hexagonal cesium auride (space group P6₃/mmc, hexagonal) by r2SCAN → theoretical lowest direct bandgap 2.41 eV
rhombohedral KAlSiO₄ (space group R3, rhombohedral) by r2SCAN → net magnetization 0.00 μ_B/atom
orthorhombic Rb₂CdO₂ (space group Pbcn, orthorhombic) by HSE06 → net magnetization 0.00 μ_B/atom
Cs2LiVO4 (space group F-43m) by PBE → V/N 19.0 Å³/atom [experiment: Cs2LiVO4 (Cmc21): volume 19.02 Å³/atom (diffraction)]
trigonal Ge₂Sb₂Te₄Se (space group P3m1, trigonal) by r2SCAN+D4 → V/N 28.9 Å³/atom
hexagonal TaFe₃B₂ (space group P6/mmm, hexagonal), no spin by PBE → bulk modulus 283 GPa
rhombohedral Ti₄V₃C₂N₅ (space group R3̄m, rhombohedral) by r2SCAN → formation energy per atom -1.43 eV per atom
ErMo2O7 (space group I4/mmm) by r2SCAN → formation energy per atom -2.48 eV per atom
tetragonal Ti₄BeB (space group P4/nbm, tetragonal) by r2SCAN → V/N 13.5 Å³/atom
orthorhombic ScVAs₂Te₂ (space group Imm2, orthorhombic) by r2SCAN → V/N 21.8 Å³/atom
cubic LiHfIrSn (space group F4̄3m, cubic), start: HSE06 by GW (G₀W₀@HSE06) → theoretical energy band gap 2.26 eV
rhombohedral EuNi₁₂B₆ (space group R3̄m, rhombohedral) by r2SCAN → net magnetization 0.00 μ_B/atom
orthorhombic rubidium lead trichloride (space group Cmcm, orthorhombic) by r2SCAN+rVV10 → net magnetization 0.00 μ_B/atom
rhombohedral RbOsCl₆ (space group R3̄, rhombohedral) by r2SCANh → net magnetization 0.00 μ_B/atom
orthorhombic RuSeS (space group Pmn2₁, orthorhombic) by HSE06 → theoretical energy band gap 1.52 eV
KPdIrF7 (space group C2/c) by a study of an altermagnet's splitting in HSE06 (with r2SCAN's k-mesh correction) (remark: from a coarse k-mesh) → average altermagnetic spin splitting (HSE06) 0.029 eV
monoclinic CuFe₃S₅ (space group P2₁, monoclinic) by r2SCAN → formation energy per atom -0.50 eV per atom
Na2LiRu2P2 (space group I4/mmm) by r2SCAN → density ρ 3.94 g cm⁻³, energy of cohesion 3.83 eV per atom, total DOS at the Fermi energy 0.57 per eV per atom
Heusler Ru2MnSi (space group Fm-3m) by r2SCAN → density ρ 9.30 g cm⁻³, energy of cohesion 5.69 eV per atom, total DOS at the Fermi energy 0.49 per eV per atom
trigonal Zr₂TiS₆ (space group P3̄1m, trigonal) by r2SCAN+rVV10 → density ρ 3.60 g cm⁻³, E_hull (compound itself excluded from the hull) 18 meV per atom, energy of cohesion 5.61 eV per atom
Li2SrGeO4 (space group I-42m) by an optimally tuned hybrid (PBE-based) → tuned short-range Fock exchange fraction α 30.0 %, Wannier function spread (tuning orbital) 1.09 Å²
tetragonal KMnTe₂ (space group I4̄m2, tetragonal) by r2SCANh → V/N 34.3 Å³/atom
triclinic Mn₂ScMoO₆ (space group P1, triclinic) by r2SCAN+U → V/N 11.6 Å³/atom
monoclinic Cs₂Hg₅Br₂Cl₁₀ (space group C2/m, monoclinic) by r2SCAN → theoretical lowest direct bandgap 2.77 eV
orthorhombic RbNiMoCl₆ (space group P222₁, orthorhombic) by r2SCAN+U+rVV10 → formation energy per atom -1.38 eV per atom
tetragonal NaMn₂AsTe (space group I4₁md, tetragonal), transition: Néel by r2SCAN+rVV10 fit to orders → MFA antiferromagnetic transition temperature T_N by energy-mapping analysis 1363 K, Weiss constant from a fit to ordered spin states -2203 K, magnon bandwidth from energy mapping 178 meV, spin-wave velocity (total-energy mapping) 48.0 km/s
1T-MnSe2 (space group P-3m1) by r2SCAN+rVV10 → energy per unit area required to peel a layer from the bulk 20.8 meV/Å^2, exfoliation energy without dispersion correction 4.0 meV/Å^2
Cs4Rb3Ni2F11 (space group I4/mmm) by r2SCAN+U → V/N 19.8 Å³/atom
tetragonal Yb₆Ni₃Al₇O₂₄ (space group I4₁/a, tetragonal) by r2SCAN+U (remark: the magnetic order is undecided) → largest site-resolved magnetic moment 1.83 μ_B, magnetization 0.08 T, energy of the lowest non-ferromagnetic order relative to the ferromagnetic state -4 meV per magnetic atom
NaFeOSe (space group Pna21) by r2SCAN → V/N 19.4 Å³/atom
monoclinic BiCuHgOSe₂ (space group P2₁/m, monoclinic) by HSE06 → theoretical energy band gap 0.42 eV
orthorhombic YScSi₃ (space group Cmcm, orthorhombic) by r2SCAN → density ρ 3.90 g cm⁻³, E_hull (compound itself excluded from the hull) 41 meV per atom, energy of cohesion 5.12 eV per atom, total DOS at the Fermi energy 0.39 per eV per atom